Simulation summary

Compound & Symmetry & System & Method & Remark & Highest-frequency Γ mode without LO–TO splitting [cm-1] & lab value \\
\hline
PtNi3S6 & R3 & - & PBEsol & without LO-TO splitting & 377 & - \\
CdBe$_{3}$STe$_{3}$ & R3m, No. 160 & - & PBEsol & without LO-TO splitting & 501 & - \\
MgTiN$_{2}$ & Pmmn, No. 59 & - & PBEsol & without LO-TO splitting & 877 & - \\
BeSe & P42/mnm & - & r²SCAN & without LO-TO splitting & 566 & BeSe (F-43m): highest zone-centre phonon = 501 cm⁻¹ (film, Raman scattering) \\
MgAu$_{2}$SiTe$_{4}$ & I$\bar{4}$, #82 & - & PBEsol & without LO-TO splitting & 325 & - \\
YZrZn$_{4}$ & F$\bar{4}$3m, No. 216 & at the lattice parameters of YZrAl$_{4}$ & PBEsol & without LO-TO splitting & 207 & - \\
InGaTe & P3m1 & +2% uniaxial strain along [0001], other dimensions held & PBEsol & without LO-TO splitting & 137 & - \\
AgLaF$_{4}$ & P4/mmm, No. 123 & - & PET-OMAD-S (machine-learned potential) & without LO-TO splitting & 397 & - \\
Y$_{2}$Cu$_{3}$Zn & Cm, No. 8 & - & PBEsol & without LO-TO splitting & 211 & - \\
wurtzite-stannite Ag$_{2}$ZnSiS$_{4}$ & - & - & PBEsol & without LO-TO splitting & 519 & - \\
Hf$_{3}$GeO$_{8}$ & P$\bar{4}$3m, No. 215 & - & PET-OMAD-S (machine-learned potential) & without LO-TO splitting & 730 & - \\
Bi2O2Te & I4/mmm & +0.8% biaxial strain in the (001) plane & r²SCAN & without LO-TO splitting & 382 & - \\
MgNiCuZn & F$\bar{4}$3m, No. 216 & at p = 2.5 GPa & r²SCAN & without LO-TO splitting & 324 & - \\
BaZnLa2O5 & Immm & - & r²SCAN & without LO-TO splitting & 665 & - \\
Ta$_{5}$W & C2/m, No. 12 & - & PET-MAD-S 1.6 (machine-learned potential) & without LO-TO splitting & 148 & - \\
orthorhombic copper germanate & Pmma, No. 51 & +1% (001) biaxial strain, out-of-plane dimension fixed & r2SCAN+D3(BJ) & not the ground state; without LO-TO splitting & 864 & unstrained CuGeO3 (orthorhombic, Pmma): highest zone-centre phonon = 880 cm⁻¹ (powder, 300 K, FT-Raman spectroscopy) \\